{"formula": "Al6PN5", "sg": "P31m", "xc": "DFT-PBEsol", "G_VRH [GPa]": 95.84, "Young's modulus (Voigt–Reuss–Hill average) [GPa]": 242.3, "single-crystal elastic constant C11 [GPa]": 310.9, "single-crystal elastic constant C12 [GPa]": 118.9, "single-crystal elastic constant C13 [GPa]": 91.54}
{"formula": "Al₄PAs₂Sb", "sg": "Pm", "xc": "DFT-r2SCAN", "harmonic average of the effective mass of holes over crystal directions [m_e]": 0.370}
{"formula": "C15 Pt₂La", "sg": "Fd3̄m", "xc": "DFT-PBEsol", "calculated energy gap [eV]": 0.00, "expt.": "band gap 0 eV (a metal, no gap)"}
{"formula": "Rb4SeS4", "sg": "P-43m", "case": "+3% shear strain between [110] and [001]", "xc": "DFT-PBE", "E_strain [meV atom⁻¹]": 0.500, "tangential stress [GPa]": 0.149}
{"formula": "SrO₂", "sg": "Cmcm", "xc": "DFT-PBEsol", "E_f [eV atom⁻¹]": -1.98, "expt.": "SrO2 (I4/mmm): formation enthalpy -156.4 kcal/mol (single crystal, 298 K)"}
{"formula": "GaBSb2", "sg": "P3m1", "xc": "DFT (LDA)", "DOS near EF (about ±0.2 eV) [states/eV per atom]": 0.100, "G_VRH [GPa]": 44.73, "Young's modulus (Voigt–Reuss–Hill average) [GPa]": 111.7, "single-crystal elastic constant C11 [GPa]": 130.1, "single-crystal elastic constant C12 [GPa]": 44.15, "single-crystal elastic constant C13 [GPa]": 35.15}
{"formula": "Ni₃CoGeSi₃", "sg": "Pm", "case": "+1% biaxial strain in the (010) plane", "xc": "DFT-PBEsol", "DOS near EF (about ±0.2 eV) [states/eV per atom]": 0.293, "E_strain [meV atom⁻¹]": 0.645, "average in-plane stress (tensile positive) [GPa]": 0.789}
{"formula": "Zr₂SrBaO₆", "sg": "P4/mmm", "case": "+2.4% uniaxial strain along [001]", "xc": "rigid-ion Morse (force field)", "cell volume per atom [Å³/atom]": 14.8}
{"formula": "ZnS", "sg": "P6₃mc", "case": "+3% biaxial strain in the (0001) plane", "xc": "DFT-PBEsol", "unit-cell parameter a [Å]": 3.900, "unit-cell edge length c [Å]": 42.49, "ρ_calc [g cm⁻³]": 4.048, "⟨dNN⟩ [Å]": 2.327, "shortest bond length from Zn to its first coordination sphere [Å]": 2.326, "distance from Zn to its farthest first-shell neighbor [Å]": 2.362, "expt.": "unstrained ZnS (phase not stated): density 4.11 g/cm³"}
{"formula": "θ-TaN", "sg": "P6̄m2", "case": "+1.2% biaxial strain in the (0001) plane", "xc": "MACE-MPA-0 (machine-learned potential)", "E_strain [meV atom⁻¹]": 8.105, "average in-plane stress (tensile positive) [GPa]": 9.963}
{"formula": "γ-HMnO2", "sg": "P21/c", "case": "+2.25% shear strain between [100] and [010]", "xc": "DFT-r2SCAN", "remark": "doubtful: the k-points may have missed a band edge, or a crossing of bands", "calculated energy gap [eV]": 1.23}
{"formula": "MnFeCo", "sg": "I4mm", "xc": "DFT-PBE", "remark": "doubtful", "unit-cell parameter a [Å]": 2.464, "unit-cell edge length c [Å]": 10.67, "ρ_calc [g cm⁻³]": 8.697, "⟨dNN⟩ [Å]": 2.461}